Benchmark for LiSrSb (Pnma)

Volume. In the lab it is 27.29 Å³/atom (diffraction). Calculations give 27.67 Å³/atom with PBE, 26.62 Å³/atom with HSEsol, 27.53 Å³/atom with r²SCAN, 27.36 Å³/atom with HSE06, 26.86 Å³/atom with r2SCAN+D3, 26.48 Å³/atom with PET-OMAD-S (machine-learned potential), 27.46 Å³/atom with r2SCANh, 25.34 Å³/atom with HSE06+D3, 27.14 Å³/atom with r2SCAN+rVV10, 25.62 Å³/atom with LDA and 26.87 Å³/atom with optB86b-vdW.